{"compound": "GaAl3Ni10Mn2", "space_group": "Amm2", "method": "PBEsol+DMFT", "calculated VBM–CBM gap [eV]": 0.00}
{"compound": "NiMgSi", "space_group": "Pnma", "system": "(010) slab, 11.9-Å-thick slab", "method": "PET-OMat-S (machine-learned potential)", "surface energy [J/m2]": 1.32}
{"compound": "CoSr2B2O6", "space_group": "C2/m", "method": "r2SCAN", "remark": "not the ground state", "calculated largest spacing between adjacent energy levels near the Fermi level [eV]": 1.432, "calculated electronic gap between occupied and empty levels [eV]": 1.432, "experiment": "band gap 3.5 eV (powder, UV-vis diffuse reflectance)"}
{"compound": "Al4Pt2Ti", "space_group": "R-3m", "system": "(0001) slab, 13.8-Å-thick slab", "method": "PBEsol", "surface energy [J/m2]": 1.70}
{"compound": "Hf2PdP2", "space_group": "P63/mmc", "system": "(11-20) surface, 7.8 Å film", "method": "HSE06", "remark": "doubtful: it includes the strain energy of another functional's geometry", "surface energy [J/m2]": 1.47}
{"compound": "RbB2NbO6", "space_group": "Pmn21", "method": "vdW-DF-cx", "calculated largest spacing between adjacent energy levels near the Fermi level [eV]": 3.351, "calculated electronic gap between occupied and empty levels [eV]": 3.351}
{"compound": "GaSeF", "space_group": "Pnnm", "method": "HSE06+D3", "volume [Å^3/atom]": 20.0}
{"compound": "PdAg2F4", "space_group": "P21/c", "method": "r2SCAN", "remark": "doubtful: it includes the strain energy of another functional's geometry", "formation energy [eV per atom]": -1.29}
{"compound": "La2MoO6", "space_group": "I41/acd", "system": "Cu substituting for Mo, 1 in 4", "method": "HSE06", "calculated largest spacing between adjacent energy levels near the Fermi level [eV]": 2.598, "calculated electronic gap between occupied and empty levels [eV]": 0.716, "total spin moment per cell [μB]": 1, "largest single-site spin moment (m_max) [μB]": 0.902, "experiment": "La2MoO6 (I41/acd): optical gap 3.65 eV (at an unstated temperature, by reflection spectroscopy, on a powder)"}
{"compound": "K2InCl3", "space_group": "Immm", "method": "LDA", "volume [Å^3/atom]": 28.7}
{"compound": "Al2Sc2La", "space_group": "P4/mbm", "system": "(100) slab, 4.3-Å-thick slab", "method": "r2SCAN", "average distance from each atom to its closest neighbor [Å]": 2.929, "z_max − z_min of the slab's atomic positions [Å]": 2.674, "shortest interatomic distance d_min [Å]": 2.887}
{"compound": "Cr8C7P", "space_group": "C2", "method": "r2SCAN", "ρ [g/cm3]": 6.460, "average distance from each atom to its closest neighbor [Å]": 1.995, "a [Å]": 7.490, "unit cell dimension b [Å]": 7.203, "unit-cell parameter c [Å]": 5.418, "conventional unit cell angle β [deg]": 111.0}
{"compound": "AlZnY2", "space_group": "Fm-3m", "system": "(110) slab, 10.0-Å-thick slab", "method": "r2SCAN", "surface energy [J/m2]": 1.20}
{"compound": "PtRh2Mn3", "space_group": "P-3m1", "method": "PET-OMat-S (machine-learned potential)", "incompressibility [GPa]": 152}
{"compound": "IrLa2", "space_group": "P-3m1", "system": "(10-10) slab, 3.6-Å-thick slab", "method": "HSE06", "work function [eV]": 3.00}
{"compound": "SnHgAg2Te4", "space_group": "I-42m", "system": "neutral V_{Te} defect, 32-atom supercell, elemental reference states", "method": "r²SCAN+D3(BJ)-ATM+SOC", "remark": "doubtful: it includes the strain energy of another functional's geometry", "E_form [eV]": 1.23}
{"compound": "Pt3Co", "space_group": "Pm-3m", "system": "(111) slab, 4.4-Å-thick slab", "method": "PBEsol+DMFT", "calculated VBM–CBM gap [eV]": 0.00}
{"compound": "IrMn5", "space_group": "P-62m", "system": "Ni_{Mn} defect (next to 2 Ir and 10 Mn), 1 in every 30 substituted", "method": "HSE06", "electronic density of states near the Fermi level (within about 0.4 eV) [states/eV per atom]": 0.775}
{"compound": "Al3Ra2BaSi3H3", "space_group": "R3", "method": "SCAN0", "median of the energy distribution of optical transitions [eV]": 4.290}
{"compound": "LaO2", "space_group": "Immm", "system": "(100) slab, 11.1-Å-thick slab", "method": "HSE06", "surface energy [J/m2]": 1.16}
{"compound": "PtMg2", "space_group": "I4/mcm", "system": "(101) slab, 14.7-Å-thick slab", "method": "rMS-RPBEl", "remark": "doubtful: it includes the strain energy of another functional's geometry", "surface energy [J/m2]": 1.21}
{"compound": "ZnCaBaSb2", "space_group": "Cmc21", "system": "neutral V_{Zn} defect, 30-atom supercell, elemental reference states", "method": "r2SCAN", "E_form [eV]": 1.71}
{"compound": "YSc3Te8", "space_group": "C2", "method": "r2SCAN", "formation energy [eV per atom]": -1.19}
{"compound": "Pd4Ti", "space_group": "I4/m", "system": "(001) slab, 5.8-Å-thick slab", "method": "r2SCAN", "electronic density of states near the Fermi level (within about 0.2 eV) [states/eV per atom]": 0.621}